First-principles data

orthorhombic NaTlSSe (I2_12_12_1) by MACE-MPA-0 (machine-learned potential) (remark: doubtful: it relaxed to a cell whose proportions differ from the given one's by over 8%) → cell volume per atom 31 Å3/atom
cubic MgCdIn (F-43m) by DFT-PBEsol → DOS within ~0.4 eV of EF 0.373 states/eV per atom, highest zone-center phonon frequency of the computed cell 192.8 cm-1
δ-MoN (P63mc) by hybrid DFT (HSE06) → cell volume per atom 10 Å3/atom; vs lab value: volume = 10.01 Å³/atom (diffraction)
monoclinic Ca3MgPBiI2 (Pm) by hybrid DFT (HSE06) → computed E_gap 1.0 eV
cubic Au3Ge (Pm-3m) by DFT (LDA) → E_form 0.1 eV/atom
trigonal CsLiSnBr6 (P312) by DFT (r2SCAN) (remark: doubtful) → hole effective mass mh* harmonically averaged over directions 4.236 m_0
orthorhombic Ir2Ru (Immm) by PET-OMAD-S (machine-learned potential) (remark: without LO-TO splitting) → highest-frequency Γ mode without LO–TO splitting 175 cm-1
monoclinic Sc3HfZr2Ni6 (C2/m) by DFT (r2SCAN) (remark: doubtful: the cell and its end members may not have kept one structure) → alloy formation enthalpy from the P4/mmm parent compounds ScZrNi2 and ScHfNi2 -1.735 meV/atom
monoclinic Li2TeIBr5 (Cm) by rVV10 (remark: doubtful) → electron effective mass 0.45 m_0
trigonal Ga2NP (P3m1), fixed Ga2NAs cell by DFT-PBEsol → softest optical mode frequency at q = 0 (negative if unstable) 69.75 cm-1
trigonal PbZnSeTe (P3m1) by PBEsol0+SOC → computed E_gap 0.6 eV
triclinic Cd2SnPbGe2P2As2 (P1) by vdW-DF2 → E_form 0.0 eV/atom
orthorhombic ZrTa2C (Cmmm), -1% (001) biaxial strain by optPBE-vdW → DOS within ~0.2 eV of EF 0.523 states/eV per atom, average vF 3.753 10⁵ m/s, energy relative to the unstrained structure 4.493 meV/atom, direction-averaged in-plane stress σip (positive for tension) -4.311 GPa
TaWMoP3 (Cm) by PBEsol+DMFT → largest persistent d-electron local moment in the paramagnet 0.088 μ_B, maximum instantaneous local moment of a d shell 1.731 μ_B, quasi-particle mass in units of the bare band mass 1.043
LiCa4Al3N6 (Im-3m) by hybrid DFT (HSE06) → computed minimum direct band gap 1.144 eV, isotropic shear modulus μ (Hill approximation) 36.97 GPa, Hill-averaged Young's modulus 93.64 GPa, c11 120.3 GPa, c12 40.02 GPa, c44 35.01 GPa
rhombohedral Sn3SSe5 (R3) by rVV10 → cell volume per atom 26 Å3/atom